r2SCAN predicts that tetragonal N2 Sr1 Ti1 (P4/nmm) has a density ρ of 4.663 g cm⁻³, a nearest-neighbor distance averaged over all atoms of 2.081 Å, an a-axis length of 3.884 Å, a unit-cell parameter c of 7.720 Å and an average distance from the Sr site to its first coordination shell of 2.610 Å. Measurements on it find a = 3.88, c = 7.699 Å (powder X-ray diffraction). PBEsol gives ZnAs2 (P-3m1) a density ρ of 6.475 g cm⁻³, a nearest-neighbor distance averaged over all atoms of 2.629 Å, an a-axis length of 3.637 Å, a unit-cell parameter c of 4.819 Å and an average distance from the Zn site to its 6 nearest neighbors of 2.658 Å. In the lab, ZnAs2 (monoclinic, P21/c) shows a density of 4.94 g/cm³. HSE06+D3 gives triclinic Al4 Cl4 S1 Se3 (P1) a density ρ of 2.648 g cm⁻³, a nearest-neighbor distance averaged over all atoms of 2.190 Å, an a-axis length of 7.389 Å, a unit-cell edge length b of 7.613 Å, a unit-cell parameter c of 7.501 Å and an average distance between S and its 3 nearest neighbours of 2.304 Å. HSE06 predicts that triclinic Cd2 Mg3 S2 Se4 Zn1 (P1) has a density ρ of 4.045 g cm⁻³, a nearest-neighbor distance averaged over all atoms of 2.468 Å, an a-axis length of 7.188 Å, a unit-cell edge length b of 7.197 Å, a unit-cell parameter c of 7.207 Å and an average distance between Zn and its 4 nearest neighbours of 2.456 Å. r2SCAN predicts that hexagonal C1 F1 O3 Rb1 Sr1 (P-6m2) has a density ρ of 3.589 g cm⁻³, a nearest-neighbor distance averaged over all atoms of 1.851 Å, an a-axis length of 5.297 Å, a unit-cell parameter c of 4.799 Å and an average distance from the Rb site to its 9 nearest neighbors of 3.005 Å. As measured, it has a = 5.3, c = 4.79 Å. r2SCAN predicts that tetragonal Ba1 Li2 P1 Sb1 (I4mm) has a density ρ of 4.289 g cm⁻³, a nearest-neighbor distance averaged over all atoms of 2.799 Å, an a-axis length of 4.631 Å, a unit-cell parameter c of 10.97 Å and an average distance from the Sb site to its 5 nearest neighbors of 2.753 Å. r2SCAN predicts that cubic Al1 Cu2 Ti1 (F-43m) has a density ρ of 6.231 g cm⁻³, a nearest-neighbor distance averaged over all atoms of 2.595 Å, an a-axis length of 5.993 Å and an average distance from the Al site to its 8 nearest neighbors of 2.595 Å. r2SCAN predicts that monoclinic Cl6 Ge2 Pb1 (C2/m) has a density ρ of 3.005 g cm⁻³, a nearest-neighbor distance averaged over all atoms of 2.407 Å, an a-axis length of 13.07 Å, a unit-cell edge length b of 7.621 Å, an angle β between the conventional lattice vectors a and c of 107.8 ° and an average distance from the Cl site to its first coordination shell of 2.347 Å.